Computed values

Ca3Sb2 in P-3m1 by PBEsol → V/N 31.8 Å³ per atom
ZnLiNO4 in I-4 by r²SCAN → heat of formation -0.96 eV per atom
ZnBe3SeTe3 in Pm by BEEF-vdW → heat of formation -0.41 eV per atom
ScBiSb2Se2Te4 in Pm, +1.5% biaxial strain in the (010) plane, other dimensions held by PET-MAD-S 1.6+D3(BJ) (machine-learned potential) (remark: without LO-TO splitting) → highest optical phonon frequency at Γ 225 1/cm
SnCu2Te3 in Imm2 by PBEsol (remark: without LO-TO splitting) → highest optical phonon frequency at Γ 184 1/cm
Ga3ZrHf2 in Cmmm, +2.25% (001) biaxial strain, out-of-plane dimension fixed by MACE-MPA-0 (machine-learned potential) → min. optical phonon freq. at Γ (imag. as negative) 74.67 1/cm
Mg2ScSn in P4/mmm, -1.2% biaxial strain in the (001) plane by SG4 → V/N 20.9 Å³ per atom
CO2 in R-3c by PET-OMAD-S+D3(BJ) (machine-learned potential) → min. optical phonon freq. at Γ (imag. as negative) 27.02 1/cm
HgMn3Te4 in P1, +3% [010] uniaxial strain, lateral dimensions fixed by HSE06 → maximum atom-resolved spin moment 4.500 μB
CaNiCu2 in R3m by PBEsol → V/N 17.1 Å³ per atom
orthorhombic InS by r2SCAN+D3(BJ) → unit-cell edge length b 10.70 Å, lattice parameter c 3.953 Å, density ρ 5.126 g/cm3, mean nearest-neighbor separation 2.519 Å, minimum In–neighbor distance d_min 2.519 Å [experimental value: a = 4.443, b = 10.642, c = 3.94 Å (diffraction, on the paper's own axes), density = 5.18 g/cm³]
NaGeN in P6_3mc by HSE06 → computed direct gap Eg,dir 3.041 eV
Au3Na2KP2 in R-3m, strained +1.5% in shear between [1-100] and [0001] by HSE06 → computed bandgap 0.89 eV
HfNbNi in Ima2, on the lattice of TaNbNi by HSE06 → average DOS within approximately ±0.2 eV of the Fermi level 0.723 states/eV per atom
anti-CdI2-type Ti2O, strained +3% in shear between [11-20] and [1-100] by HSE06 → min. optical phonon freq. at Γ (imag. as negative) 175.4 1/cm
Ta3Pt4Cu in Pmmm by PBEsol → computed bandgap 0.00 eV
In6PSb5 in P3m1 by sX-LDA → computed bandgap 0.00 eV
stannite ZnCu2SiTe4, -0.75% [110] uniaxial strain by r²SCAN → average Poisson strain 0.210 %
SnLi2MgSe4 in I-4 by PET-OMAD-S (machine-learned potential) → C44 18.03 GPa, largest normal-mode wavenumber at the simulation cell's Brillouin-zone center 348.4 1/cm, νH 0.330, isotropic aggregate VP 3.501 km/s, polycrystalline shear wave velocity 1.764 km/s, θD^el 200.3 K
SrLaCu2Sb2 in P-3m1 by PBEsol → C33 82.24 GPa, C44 38.57 GPa, Drude ħω_p (rms average over x, y and z) 2.463 eV, free-carrier plasma energy in the ab plane 2.912 eV, Drude ħω_p (c-axis component) 1.114 eV, product of resistivity and electron mean free path, averaged over directions 31.86 10⁻¹⁶ Ω m²
Au4CuMg2 in I4/mmm by HSE06 → heat of formation -0.33 eV per atom
CaBaO2 in P4/mmm by RPA@r2SCAN (remark: doubtful: the cell and its end members may not have kept one structure) → ΔE_mix vs. Fm-3m BaO and Fm-3m CaO 198.9 meV atom⁻¹
ZnMnNiY in R3m by HSE06 (remark: without LO-TO splitting) → highest optical phonon frequency at Γ 227 1/cm
RbH in P63/mmc, on the lattice of CsH by RS-DDH → computed bandgap 5.39 eV [experimental value: unstrained RbH (Fm-3m): band gap = 4.91 eV (powder, optical transmission)]
TaAu5 in C2/m, at 12 GPa by rev-vdW-DF2 → average DOS within approximately ±0.2 eV of the Fermi level 0.439 states/eV per atom
WCl6 in R-3 by rev-vdW-DF2 → V/N 24.9 Å³ per atom [experimental value: volume = 25.50 Å³/atom (diffraction)]
Ga3Ni2V in P4/mmm by r²SCAN → unit-cell parameter a 2.722 Å, lattice parameter c 10.15 Å, density ρ 8.337 g/cm3, mean nearest-neighbor separation 2.530 Å, average distance from Ga to its 13 nearest neighbors 2.661 Å
Mg2Pd3In in R-3m by r²SCAN → V/N 18.1 Å³ per atom
rock-salt InP in Fm-3m by PBEsol → V/N 20.3 Å³ per atom [experimental value: InP (F-43m): volume = 25.03 Å³/atom (diffraction)]
V3Zn6Al2Ga in C2/m, at 6 GPa by r²SCAN → unit-cell parameter a 9.263 Å, unit-cell edge length b 5.253 Å, lattice parameter c 6.495 Å, density ρ 7.031 g/cm3, mean nearest-neighbor separation 2.620 Å, shortest Ga–X distance (X in the first shell) 2.615 Å
CuPdPtHf in I-4m2, +0.8% equibiaxial strain in (001) by MACE-MPA-0 (machine-learned potential) → min. optical phonon freq. at Γ (imag. as negative) 111.3 1/cm
SnAlAg in F-43m by PBEsol → C44 18.07 GPa, Drude ħω_p (rms average over x, y and z) 7.044 eV, product of resistivity and electron mean free path, averaged over directions 11.53 10⁻¹⁶ Ω m², νH 0.412, isotropic aggregate VP 3.766 km/s, polycrystalline shear wave velocity 1.457 km/s